Computed values

ceria (CeO2) [Fm-3m], -1% biaxial strain in the (001) plane | DD-r2SCANH | computed E_gap: 3.33 eV [observed: unstrained CeO2 (fluorite, Fm-3m): band gap = 3.23 eV (diffuse reflectance)]
IrPt3Si8 [Pm-3m, cubic] | MS-B86bl | computed E_gap: 0.00 eV
MoNbCN [P2_1/m, monoclinic], fixed TiNbCN cell | HSE06 | computed E_gap: 0.00 eV
Ga2AlAs3 [P3m1, trigonal] | DD-PBE0 | computed E_gap: 1.22 eV
Ba2TlAlO5 [Imma, orthorhombic] | LDA | computed E_gap: 0.00 eV
HfNbV2C4 [Pmm2, orthorhombic], fixed HfNbTi2C4 cell | rev-vdW-DF2 | computed E_gap: 0.00 eV
SrAu2Sn2 [I4/mmm], on the lattice of SrAu2Al2 | rev-vdW-DF2 | computed E_gap: 0.00 eV
Na2PbGeTe3Se [Cm, monoclinic] | r2SCAN+rVV10 | computed E_gap: 0.90 eV
CsCl-type IrAl | r2SCAN | computed E_gap: 0.00 eV
Ta2CrIr [P4/mmm], -3.6% biaxial strain in the (001) plane, other dimensions held | r2SCAN-L | computed E_gap: 0.00 eV
Be3CdSe2Te2 [R3m, rhombohedral] | r2SCAN+SOC | computed E_gap: 1.85 eV
ZnReO3 [R-3, rhombohedral], fixed ZnMnO3 cell | PBEsol (remark: doubtful: the gap is so narrow that the bands may be crossed or inverted) | computed E_gap: 0.11 eV
Ga7N2P2As3 [R3m], +0.75% biaxial strain in the (0001) plane | r2SCAN | computed E_gap: 0.00 eV
InGa3Sb4 [P-4m2, tetragonal] | HSE12s | computed E_gap: 0.62 eV [observed: Ga0.75In0.25Sb (alloy, F-43m): band gap = 0.5 eV (polycrystal, 300 K, electrical and optical)]
alpha-CdP2, -0.5% uniaxial deformation along [010] | GW (G0W0 from PBE) | computed E_gap: 2.01 eV [observed: unstrained CdP2 (phase not stated): band gap = 1.93 eV (approximate)]
Rb2AuAgS2 [C2/m, monoclinic] | LDA | computed E_gap: 1.49 eV
LaNiSi2 [R-3m, rhombohedral] | HISS | computed E_gap: 0.00 eV
A-Gd2O3 | HSE06 (remark: doubtful: the k-points may have missed a band edge, or a crossing of bands) | computed E_gap: 5.53 eV [observed: Gd2O3 (Ia-3): band gap = 5.3 eV (approximate)]
Al6CuNi5 [Immm, orthorhombic] | BEEF-vdW | computed E_gap: 0.00 eV
FeNi3Al4 [P4/mmm, tetragonal], -2.4% (100) biaxial strain | HSE06 | computed E_gap: 0.00 eV
VMn3Ga2C2 [P3m1, trigonal] | r2SCAN | computed E_gap: 0.00 eV
Ti2ZrNi [P4/mmm, tetragonal], fixed Ti2NbNi cell | HISS (remark: doubtful: it relaxed to a cell whose proportions differ from the given one's by over 8%) | computed E_gap: 0.00 eV
Ga3B4Sb7 [R3m, rhombohedral] | WC | computed E_gap: 0.00 eV
Ga3BN2P2 [P-4m2, tetragonal], fixed Al3BN2P2 cell | r2SCAN | computed E_gap: 0.67 eV
rhombohedral KNbO3 | HSE06 | computed E_gap: 3.86 eV
Sr2KTl3O4 [Cm, monoclinic] | r2SCAN+D3(BJ) | computed E_gap: 1.98 eV
InAl3Se4 [P63mc], at 1.5 GPa | rVV10 | computed E_gap: 0.90 eV
Cd3Zn4Se7 [R3m, rhombohedral] | GW (G0W0 from r2SCAN) | computed E_gap: 1.75 eV
Cs3KPt2H4 [P-4m2], on the lattice of KRb3Pt2H4 | DD-r2SCANH | computed E_gap: 3.54 eV
CoCuAl2 [Pmc2_1, orthorhombic] | optB88-vdW | computed E_gap: 0.00 eV
Na2SrGeCl6 [R3, rhombohedral], fixed Ag2SrGeCl6 cell | DD-r2SCANH | computed E_gap: 6.54 eV
ZrTiO4 [Pc, monoclinic] | HSE06 | computed E_gap: 4.63 eV [observed: ZrTiO4 (alloy, Pbcn): band gap = 3.65 eV (diffuse reflectance at room temperature)]